Calculated properties

TaNbVN3 (P3m1), Hf_Ta center, on 1 of 4 sublattice sites by LDA (remark: doubtful) -> N(E) within ~0.4 eV of EF 0.233 states/eV per atom
wurtzite InSb (11-20), 7.0-Å-thick slab by PBEsol -> E_vac − E_VBM 5.0 eV [experiment: InSb (F-43m): ionisation energy 4.8 eV (sum of gap and electron affinity)]
AlSb (110), 13.2-Å-thick slab by SCAN -> E_vac − E_VBM 5.0 eV [experiment: ionisation energy 5.22 eV ((110) face)]
TaNbTe8 (P422), (100) surface, 13.3 Å film by RPBE -> computed E_gap 0.0 eV
ordered AlAs0.75P0.25 (P-43m) by WC -> hole effective mass (harmonic mean over directions) 0.244 m_0
NaLi2C3 (Imm2) by r²SCAN -> formation enthalpy 0.0 eV/atom
Fe3Sn (P63/mmc), Pb substituting for Sn, 25% Pb by PBEsol -> a 5.400 angstrom, c-axis lattice parameter 4.255 angstrom, average distance from the dopant site to its 12 nearest neighbors 2.729 angstrom, change in cell volume per atom 1.833 %
Ga3Al4P7 (R3m) by r²SCAN -> a 3.867 angstrom, c-axis lattice parameter 66.29 angstrom
HfTi2N3 (Immm) by PBE -> a 3.091 angstrom, b lattice parameter 4.373 angstrom, c-axis lattice parameter 9.262 angstrom, density 8.390 g/cc, ⟨dNN⟩ 2.149 angstrom, smallest interatomic separation 2.130 angstrom
AlGaV2Se8 (C2) by r²SCAN (remark: doubtful: it includes the strain energy of another functional's geometry) -> ΔH_mix relative to GaVSe4 (I-4) and AlVSe4 (I-4) -0.300 meV per atom
BiSb3Te6 (Cm), sheet, 1L by LDA -> electron affinity (EA) 4.3 eV
MgCd2Zn2Te5 (Imm2), (010) surface, 4.5 Å film by PBE+D3 -> electron affinity (EA) 2.9 eV
In2Te2S (Cm), (010) surface, 4.3 Å film by r2SCAN+SOC (remark: doubtful: it includes the strain energy of another functional's geometry) -> surface formation energy 0.3 J m-2
1T-TiSe2, sheet, 3-layer slab by optB88-vdW -> E_vac − EF 5.5 eV
W2Mo5 (C2/m), (110) surface, 13.0 Å film by EAM (force field) -> surface formation energy 2.5 J m-2
ordered Sr1.5Ca0.5HfSnO6 (P-4) by PBE0 -> computed E_gap 6.6 eV
CdI2-type SnSe2 by PBEsol+D3(BJ) -> computed E_gap 0.6 eV [experiment: band gap 1.2 eV (300 K, optical absorption)]
ordered Sn0.5Ge0.5 (Pmma), In_Sn center, In doping level: 12.5% by PBEsol -> a 4.193 angstrom, b lattice parameter 4.338 angstrom, c-axis lattice parameter 6.245 angstrom, average distance from the dopant site to its 4 nearest neighbors 2.678 angstrom, change in cell volume per atom -0.593 %
NbNO (110) (I4_1md), 5.6-Å-thick slab by LAK -> electron affinity (EA) 4.4 eV
Ga3PAs2 (P3m1), O_i⁰ center, -0.75% equibiaxial strain in (0001) ∥ cubic {111}, supercell size: 24 atoms by PBE -> maximum host-atom displacement 0.474 angstrom
AgTaO3 (11-20) (R-3c), 11.0-Å-thick slab by optB86b-vdW -> electron affinity (EA) 3.9 eV
HfTaNbC3 (I4mm), (110) surface, 9.1 Å film by rSCAN (remark: doubtful: it includes the strain energy of another functional's geometry) -> surface formation energy 1.6 J m-2
ordered NbWS3.5Se0.5 (P3m1), Nb_i⁰ center, simulation box of 36 atoms by LDA (remark: doubtful: the average over energy may be far from the value at the Fermi level itself, and can even change the other way) -> N(E) within ~0.4 eV of EF 0.531 states/eV per atom
SnGeSi14 (P-42m), Ga substituting for Si (site 5 of 5), 1 in 28 by RPBE (remark: doubtful: it includes the strain energy of another functional's geometry) -> substitution energy 0.4 eV